Simulation summary

Formula  Space group  Case  Functional  Remark  Maximum zone-center phonon frequency (no LO-TO splitting) [cm-1]  measured
zinc blende gallium antimonide  F-43m  -  PBEsol  without LO-TO splitting  220  highest zone-centre phonon 226 cm⁻¹ (by Raman scattering, on a bulk sample)
Ba2RuTaO6  Fm-3m  -  PBEsol  without LO-TO splitting  788  -
Cs2GeCl6 (cesium hexachlorogermanate)  Fm-3m  -  PBEsol  without LO-TO splitting  295  -
CaAlSiH  P3m1  -  PBEsol  without LO-TO splitting  1186  -
CdZnS2  P-4m2  biaxially strained by +1.2% in the (001) plane  RPBE  without LO-TO splitting  276  -
sphalerite (zinc sulphide)  -  ε_biax = +2.4% in the (001) plane, all other strains zero  LDA  without LO-TO splitting  272  unstrained ZnS (F-43m): highest zone-centre phonon 278 cm⁻¹ (at 16 K, by Raman scattering)
AlB2-type lutetium diboride  P6/mmm  -  LDA  without LO-TO splitting  722  -
pyrite FeS2  Pa-3  -  PBEsol  without LO-TO splitting  441  highest zone-centre phonon 430 cm⁻¹ (pyrite, cubic, single crystal, 300 K, micro-Raman)